* KEr2Cu3Se5 in Cmcm: r²SCAN average volume per atom 22.2 Å³ per atom
* monoclinic Rb$_{2}$Al$_{2}$Sb$_{3}$ in #12: r2SCAN+rVV10 average volume per atom 33.9 Å³ per atom
* monoclinic AlS in #12: r2SCAN+rVV10 average volume per atom 22.4 Å³ per atom
* orthorhombic Tm$_{5}$Sb$_{3}$ in #62: r2SCAN+rVV10 average volume per atom 26.2 Å³ per atom [observed: volume 26.37 Å³/atom (273 K, diffraction)]
* Fr2TlCuBr6 in Fm-3m: r2SCAN+rVV10 average volume per atom 32.1 Å³ per atom
* monoclinic La$_{2}$PdGe in #11: r²SCAN average volume per atom 27.0 Å³ per atom
* MnVF4 in P21/c: r2SCAN+U average volume per atom 12.9 Å³ per atom
* tetragonal CaRhGeSi$_{2}$ in #107: r²SCAN average volume per atom 17.8 Å³ per atom
* monoclinic Ac$_{5}$Pu$_{2}$S$_{12}$ in #12: r2SCAN+rVV10 average volume per atom 29.4 Å³ per atom
* MnCr2AsO8 in Cmmm: r2SCAN+U average volume per atom 9.4 Å³ per atom
* triclinic Pd$_{2}$PtAu$_{3}$ in #2: r²SCAN average volume per atom 16.2 Å³ per atom
* Ni5In3Ge2 in Cmcm: r²SCAN average volume per atom 14.7 Å³ per atom
* monoclinic Rb$_{3}$Pu$_{2}$TiSe$_{6}$ in #12: r2SCAN+rVV10 average volume per atom 29.6 Å³ per atom
* Cl<sub>6</sub>GdRh in C2, no. 5: r2SCAN+rVV10 average volume per atom 25.4 Å³ per atom
* monoclinic Tl$_{3}$BiNp$_{2}$S$_{6}$ in #12: r2SCAN+rVV10 average volume per atom 27.1 Å³ per atom
* LaY2Ga in P4/mmm: r²SCAN average volume per atom 28.9 Å³ per atom